DFT results

Crystal & Space group & Case & Method & Remark & Result & experimental value \\
\hline
ordered Mg$_{0.5}$Cd$_{0.5}$Y$_{3}$Al$_{2}$ & P4/mmm, No. 123 & - & MACE-MPA-0 (machine-learned potential) & - & polycrystalline shear modulus in the Voigt-Reuss-Hill approximation 31.33 GPa; isotropic Young's modulus in the Voigt–Reuss–Hill (VRH) scheme 79.00 GPa; elastic stiffness constant C$_{11}$ 79.62 GPa; elastic stiffness constant C$_{12}$ 42.89 GPa; elastic stiffness constant C$_{13}$ 45.83 GPa; elastic stiffness constant C$_{33}$ 67.74 GPa & - \\
Co$_{2}$Pt$_{3}$Ni$_{2}$ & I4mm, No. 107 & [110] axis strained uniaxially by +2.4% & HSE06 hybrid DFT & - & magnetic moment 1.01 μB/atom & - \\
MoRu$_{4}$Al$_{3}$ & P4/mmm, No. 123 & - & DFT-LDA & - & E$_{f}$ -0.53 eV per atom & - \\
Sr$_{2}$Co$_{3}$O$_{5}$ & Immm, No. 71 & - & MACE-MPA-0 (machine-learned potential) & - & compression modulus 89 GPa & - \\
Sr$_{3}$CdO$_{4}$ & Pm$\bar{3}$m, No. 221 & - & HSE03 & - & calculated lowest direct bandgap 1.844 eV & - \\
TaTi$_{3}$C$_{2}$Ge$_{2}$ & Pmm2, No. 25 & [001] axis strained uniaxially by +1.6% & WC & doubtful: the average over energy may be far from the value at the Fermi level itself, and can even change the other way & mean density of states in a window of roughly ±0.2 eV centred on E$_{F}$ 0.589 states/eV per atom & - \\
CsAlSe$_{3}$ & Cc, No. 9 & - & DFT (PBEsol) & - & E$_{f}$ -0.90 eV per atom & - \\
ScSnBr$_{5}$ & Immm, No. 71 & - & PET-MAD-S 1.6 (machine-learned potential) & - & mean atomic volume 36.1 A^3/atom & - \\
fcc Ni & - & +0.5% isotropic strain within the (110) plane & OFR2 & - & mean atomic volume 10.5 A^3/atom & unstrained Ni (Fm-3m): volume 10.94 Å³/atom (diffraction) \\
Pb$_{3}$Zn$_{2}$S$_{4}$Se & R3m, No. 160 & - & DFT (PBEsol) & - & E$_{f}$ -0.47 eV per atom & - \\
NbAs2 & C2/m & - & r2SCAN meta-GGA & - & minimum distance from As to its nearest neighbors 2.447 Å; maximum distance from As to its first-shell neighbors 3.060 Å & - \\
Zr$_{3}$Pt$_{2}$Si$_{4}$ & C2/m, No. 12 & +1.5% isotropic strain within the (010) plane & DFT-LDA & - & mean density of states in a window of roughly ±0.2 eV centred on E$_{F}$ 0.297 states/eV per atom; strain energy 5.384 meV/atom; mean in-plane stress (negative in compression) 3.403 GPa & - \\
SrYFe$_{2}$O$_{5}$ & P4/mmm, No. 123 & - & r2SCAN meta-GGA & - & magnetic moment 0.95 μB/atom & - \\
ZrMo2O8 & P-3m1 & - & rev-vdW-DF2 & - & mean atomic volume 16.2 A^3/atom & ZrMo2O8 (C2/c): volume 13.00 Å³/atom (diffraction) \\
Li$_{9}$BiSb$_{2}$ & Immm, No. 71 & +1.5% isotropic strain within the (001) plane & GLLB-SC & doubtful & electron effective mass 0.35 mₑ & - \\
SrBi$_{2}$O$_{6}$ & P$\bar{3}$1m, No. 162 & [11$\bar{2}$0] axis strained uniaxially by +3% & r2SCAN meta-GGA & - & mean atomic volume 16.2 A^3/atom & unstrained SrBi2O6 (P-31m): volume 15.77 Å³/atom (diffraction) \\
Zr$_{5}$Mn$_{3}$ & P4/mmm, No. 123 & - & DFT (PBEsol) & - & E$_{f}$ -0.04 eV per atom & - \\
BaPbAl$_{4}$S$_{8}$ & P422, No. 89 & -3% isotropic strain within the (100) plane & r2SCAN meta-GGA & - & mean atomic volume 23.6 A^3/atom & - \\
K2PbF2I4 & I4/mmm & - & SevenNet-l3i5 (machine-learned potential) & - & E$_{f}$ -1.38 eV per atom & - \\
Zr$_{2}$OsCo & R$\bar{3}$m, No. 166 & +1.5% isotropic strain within the (110) plane & HSE06 hybrid DFT & not the ground state & calculated bandgap 0.00 eV & - \\
KInPo & P2$_{1}$/m, No. 11 & - & PET-MAD-S 1.6 (machine-learned potential) & - & E$_{f}$ -0.73 eV per atom & - \\
Ni$_{2}$AuCuIn$_{8}$ & P422, No. 89 & - & r2SCAN meta-GGA & - & compression modulus 84 GPa & - \\
Cs$_{2}$MgSi & Cmcm, No. 63 & - & DFT (PBEsol) & - & lowest Γ-point phonon frequency excluding acoustic modes (imaginary reported as negative) 36.16 1/cm & - \\
C$_{10}$H$_{10}$Fe & P2$_{1}$/c, No. 14 & external pressure of 4 GPa & rVV10 & - & mean atomic volume 7.5 A^3/atom & - \\
BaF2 & P63/mmc & at 12 GPa & DFT-LDA & - & calculated lowest direct bandgap 5.775 eV & BaF2 (fluorite, Fm-3m) at ambient pressure: smallest direct gap 11.0 eV (single crystal, Γ15-Γ1 interband transition, above exciton peak, reflection spectra) \\
Sc$_{6}$Zr$_{3}$SO$_{2}$ & C2/m, No. 12 & - & PET-OMAD-S (machine-learned potential) & - & mean atomic volume 18.3 A^3/atom & - \\
Hf4Pt2In5 & P2/m & - & PET-MAD-S 1.6 (machine-learned potential) & - & mean atomic volume 20.9 A^3/atom & - \\
Hf$_{2}$Ti$_{2}$PdCu & Cmmm, No. 65 & - & DFT (PBEsol) & - & mean density of states in a window of roughly ±0.2 eV centred on E$_{F}$ 0.610 states/eV per atom & - \\
La$_{2}$Rh$_{4}$FeSb$_{3}$ & P$\bar{4}$m2, No. 115 & - & DFT (PBEsol) & - & lowest Γ-point phonon frequency excluding acoustic modes (imaginary reported as negative) 61.19 1/cm & - \\
HgCd3Se2Te2 & R3m & -3% biaxial strain in the (10-10) plane & HSE06 hybrid DFT & - & a-axis lattice constant 4.569 Å; length of lattice vector c 42.73 Å; theoretical density 6.332 g/cm3; mean nearest-neighbor separation 2.684 Å; minimum distance from Te to its nearest neighbors 2.769 Å; maximum distance from Te to its first-shell neighbors 2.807 Å & - \\
CrS$_{2}$ & C2/m, No. 12 & cell parameters taken from TiS$_{2}$ & rev-vdW-DF2 & - & mean density of states in a window of roughly ±0.4 eV centred on E$_{F}$ 0.716 states/eV per atom; spin polarization around the Fermi energy 81.57 %; largest local magnetic moment (spin contribution) 2.356 Bohr magnetons & - \\
CeRuSbO & P4/nmm, No. 129 & - & DFT (PBEsol) & - & elastic stiffness constant C$_{13}$ 78.50 GPa; elastic stiffness constant C$_{33}$ 98.92 GPa; elastic stiffness constant C$_{44}$ 59.13 GPa; largest local magnetic moment (spin contribution) 0.585 Bohr magnetons; Hill-averaged Poisson ratio 0.286; longitudinal sound velocity v$_{l}$ (polycrystalline) 4.371 km/s & - \\